DFT (PBE) gives Li5AlSe4 in P2_1/m, no. 11 an atomic volume of 19.6 Å³ per atom.

DFT (r2SCAN) gives NbFe6Ga6 in P6/mmm a density of 7.92 g cm⁻³, an energy relative to competing phases of 24 meV atom⁻¹, an atomisation energy per atom of 4.13 eV atom⁻¹ and a DOS at EF of 0.56 per eV per atom.

r²SCAN+U+rVV10 gives KVMoF6 in P4mm, no. 99 an atomic volume of 15.6 Å³ per atom.

DFT (PBE) gives Ca5Ir3O12 in P-62m an E_f of -1.94 eV atom⁻¹.

DFT (PBE) gives TaV2 in P6_3/mmc, no. 194 a total magnetic moment per atom of 0.00 μ_B/atom.

DFT (r2SCAN) predicts that WRe2B3 in P-62m, no. 189 has an atomic volume of 10.8 Å³ per atom.

DFT (PBE) gives K3Au5In in Imma an atomic volume of 27.0 Å³ per atom. When it is measured, the volume is 25.80 Å³/atom (293 K, diffraction).

DFT (r2SCAN) predicts that La2MoO6 in C2/m, no. 12 has an E_f of -3.13 eV atom⁻¹.

r²SCAN+U gives BaCoTeO6 in P6_322, no. 182 a total magnetic moment per atom of 0.00 μ_B/atom.

DFT (r2SCAN) gives ordered Cd0.75Zn0.25 in R-3m, no. 166 a density of 8.19 g cm⁻³, an energy relative to competing phases of 80 meV atom⁻¹, an atomisation energy per atom of 1.09 eV atom⁻¹ and a DOS at EF of 0.35 per eV per atom.

DFT (r2SCAN) predicts that Y2NCl3 in C2/c, no. 15 has an E_f of -2.46 eV atom⁻¹.

r²SCANh predicts that Mg3Zn2As2Te2 in P-4m2 has a calculated smallest direct gap of 1.62 eV and a density of 4.28 g cm⁻³.

DFT (r2SCAN) predicts that PtUO4 in P2_1/c, no. 14 has an atomic volume of 13.9 Å³ per atom.

DFT (r2SCAN) gives Li4Mg2Os2O9 in C2/m, no. 12 an atomic volume of 9.8 Å³ per atom.

r²SCAN with spin-orbit coupling in second variation predicts that Ta2FeB2 in P4/mbm, no. 127 has a μ_orb of the most magnetic atom (r2SCAN) of 0.095 μB.

DFT (PBE) predicts that Sr2Pd9Al8 in R-3m, no. 166 has an atomic volume of 17.4 Å³ per atom.

DFT (PBE) predicts that LiSiB3 in R-3m, no. 166 has a total magnetic moment per atom of 0.00 μ_B/atom.

DFT (r2SCAN) gives VRhGe in Pnma, no. 62 (no spin) a bulk elastic modulus of 206 GPa.

hybrid DFT (HSE06) predicts that KScTa2O7 in I-4m2, no. 119 has a calculated smallest direct gap of 4.43 eV, a density of 6.54 g cm⁻³ and an energy relative to competing phases of 36 meV atom⁻¹.

DFT (PBE) gives MnNiGe in P4/nmm a total magnetic moment per atom of 0.99 μ_B/atom.

r²SCAN+rVV10 gives Cs2LaAuCl6 in Fm-3m, no. 225 a density of 4.18 g cm⁻³ and an atomisation energy per atom of 3.81 eV atom⁻¹.

hybrid DFT (HSE06) predicts that mercuric bromoiodide (HgIBr) in Pmmn, no. 59 has a calculated Eg of 1.98 eV. As measured, HgIBr (alloy, Cmc21) has a band gap of 2.7 eV (approximate absorption edge from UV-vis diffuse reflectance).

r²SCAN+rVV10 predicts that alpha-B2O3 in P3121 has a bulk elastic modulus of 60 GPa. In experiments on B2O3 (amorphous), the bulk modulus is 12.1 GPa (293 K).

DFT (r2SCAN) predicts that CuGeO3 in Pnma has an E_f of -1.26 eV atom⁻¹.

r²SCAN+U gives LiFe2SbO6 in Pnn2, no. 34 an E_f of -1.79 eV atom⁻¹.

r²SCAN+rVV10 predicts that dicalcium cuprate (Ca2CuO3) in Immm, no. 71 has a calculated smallest direct gap of 1.35 eV.

hybrid DFT (HSE06) predicts that TlAg2PO4 in I-42m, no. 121 has a total magnetic moment per atom of 0.00 μ_B/atom.

DFT (PBE) predicts that NaLaAu2Ge2 in P-3m1 has an atomic volume of 21.6 Å³ per atom.

r²SCAN+U predicts that KBa2CoO4 in C2/c has a max. atomic moment of 2.65 μB, a saturation magnetization of 0.31 T and an E(lowest non-FM order) − E(FM) of 1 meV per magnetic atom.

DFT (r2SCAN) predicts that CsCr5S8 in C2/m, no. 12 has a calculated Eg of 1.27 eV.

r²SCAN+rVV10 gives LiBeN in P-6m2, no. 187 an E_f of -0.71 eV atom⁻¹.

DFT (r2SCAN) predicts that double perovskite Ba2YSbO6 has a calculated smallest direct gap of 4.76 eV.